Simulation summary

Compound	Space group	Functional	Result	experiment
ordered CaIn₁.₅Al₀.₅	P3m1, no. 156	r2SCAN, from the optical spectrum	conduction-electron plasma energy 2.13 eV	-
CuSe	Pa-3, no. 205	r2SCAN+rVV10	electric field gradient V_zz at the Cu site 8.53 10²¹ V/m²; asymmetry parameter of the electric field gradient at the copper site 0.00; zero-field ⁶³Cu NQR line frequency 22.67 MHz; magnitude of the electric quadrupole coupling constant of the ⁶³Cu nucleus 45.35 MHz	-
LiAcSb₂Se	I4/mmm, no. 139	r2SCAN+rVV10	mass density 6.94 g/cm3; energy relative to competing phases 36 meV/atom; atomization energy per atom 3.99 eV atom⁻¹; density of states at the Fermi energy 0.31 per eV per atom	-
zircon ScVO₄	-	GGA-PBEsol	mean atomic volume 12 Å3/atom	volume 11.79 Å³/atom (296 K, diffraction)